{"formula": "niobium triselenide", "sg": "P2_1/m", "xc": "r2SCANh", "formation energy [eV/atom]": -0.80}
{"formula": "CrB-type scandium monosilicide", "sg": "Cmcm", "xc": "HSE", "formation energy [eV/atom]": -0.87}
{"formula": "CaCl2-type calcium dibromide", "sg": "Pnnm", "observed": "formation enthalpy = -683 kJ/mol (298.15 K, solution calorimetry)", "xc": "rev-vdW-DF2", "formation energy [eV/atom]": -2.09}
{"formula": "Pb7Bi4Se13", "sg": "C2/m", "xc": "RPBE", "remark": "it relaxed far from the starting structure", "formation energy [eV/atom]": -0.45}
{"formula": "D022 VPt3", "sg": "I4/mmm", "observed": "formation enthalpy = -110 kJ/mol, or -0.284 eV/atom (direct synthesis calorimetry at 1473 K)", "xc": "r2SCAN+rVV10, corrected for spin-orbit coupling", "formation energy [eV/atom]": -0.50}
{"formula": "potassium metatantalate", "sg": "Pm-3m", "observed": "formation enthalpy = -1408 kJ/mol (perovskite, powder, calorimetry)", "xc": "HSEsol", "formation energy [eV/atom]": -2.82}
{"formula": "Mn5Si3-type Zr5Si3", "sg": "P6_3/mcm", "observed": "formation enthalpy = -147 kcal/mol (hexagonal)", "xc": "HSEsol", "formation energy [eV/atom]": -0.95}
{"formula": "La2O2Te", "sg": "I4/mmm", "xc": "DFT-LDA", "formation energy [eV/atom]": -3.22}
{"formula": "Ir3Ge7-type trimolybdenum heptaantimonide", "xc": "BEEF-vdW", "formation energy [eV/atom]": 0.06}
{"formula": "wurtzite cuprous hydride", "observed": "formation enthalpy = 5.1 kcal/mol, or 0.111 eV/atom (298 K)", "xc": "HSEsol", "formation energy [eV/atom]": 0.01}
{"formula": "Sm2Ti2O5S2", "sg": "I4/mmm", "xc": "revPBE+D3", "formation energy [eV/atom]": -2.87}
{"formula": "orthorhombic yttrium(III) fluoride", "observed": "formation enthalpy = -1718.8 kJ/mol (298 K)", "xc": "r2SCANh", "formation energy [eV/atom]": -4.54}
{"formula": "chalcopyrite silver aluminium diselenide", "xc": "r²SCAN", "formation energy [eV/atom]": -0.74}
{"formula": "ZnCr2Se4", "sg": "Fd-3m", "xc": "revPBE", "formation energy [eV/atom]": -0.57}
{"formula": "fluorite-type mercury difluoride", "observed": "formation enthalpy = -422.58 kJ/mol (298 K)", "xc": "r2SCAN-L", "formation energy [eV/atom]": -1.54}
{"formula": "antifluorite disodium telluride", "observed": "formation enthalpy = -84 kcal/mol, or -1.21 eV/atom (298 K)", "xc": "BEEF-vdW", "formation energy [eV/atom]": -0.96}